Simulation summary

With MACE-MPA-0 (machine-learned potential), we obtain for In3AlGaP2As3 (space group Pm) a longitudinal speed of sound in a polycrystal of 4.555 km/s, a transverse speed of sound in a polycrystal of 2.379 km/s and an elastic Debye temperature of 267.5 K.
Calculations on V6CoRh (space group Pm-3) with PET-OMat-S (machine-learned potential) yield a longitudinal speed of sound in a polycrystal of 6.648 km/s, a transverse speed of sound in a polycrystal of 3.564 km/s and an elastic Debye temperature of 502.5 K.
Calculations on cubic MgHfCuZn (space group F-43m) with MACE-MPA-0 (machine-learned potential) yield a longitudinal speed of sound in a polycrystal of 4.553 km/s, a transverse speed of sound in a polycrystal of 2.616 km/s and an elastic Debye temperature of 338.9 K.
Calculations on orthorhombic Al<sub>5</sub>P<sub>2</sub>AsSb<sub>2</sub> (space group Imm2) with DFT (PBEsol) yield a longitudinal speed of sound in a polycrystal of 5.738 km/s, a transverse speed of sound in a polycrystal of 3.211 km/s and an elastic Debye temperature of 368.5 K.
With DFT (PBEsol), we obtain for monoclinic Hf<sub>4</sub>PdPtNi<sub>2</sub>Si<sub>4</sub> (space group Pm) a longitudinal speed of sound in a polycrystal of 5.129 km/s, a transverse speed of sound in a polycrystal of 2.748 km/s and an elastic Debye temperature of 355.6 K.
With DFT (PBEsol), we obtain for monoclinic ScCuSeS (space group Cm) a longitudinal speed of sound in a polycrystal of 5.302 km/s, a transverse speed of sound in a polycrystal of 2.750 km/s and an elastic Debye temperature of 345.0 K.
Calculations on L12 VPd<sub>3</sub> with MEAM (force field) yield a longitudinal speed of sound in a polycrystal of 5.380 km/s, a transverse speed of sound in a polycrystal of 2.463 km/s and an elastic Debye temperature of 339.1 K. Experimentally, VPd3 (I4/mmm) has a longitudinal speed of sound of 5.14 km/s (by ultrasonic measurement, on a polycrystal) and a transverse speed of sound of 2.664 km/s (polycrystal, ultrasonic).
With DFT (r2SCAN), we obtain for MgAl<sub>2</sub>O<sub>4</sub> spinel a longitudinal speed of sound in a polycrystal of 9.870 km/s, a transverse speed of sound in a polycrystal of 5.509 km/s and an elastic Debye temperature of 864.8 K. When it is measured, the longitudinal speed of sound is 9.94 km/s (spinel), the transverse speed of sound is 5.68 km/s (spinel) and the Debye temperature is 850 K (spinel, single crystal).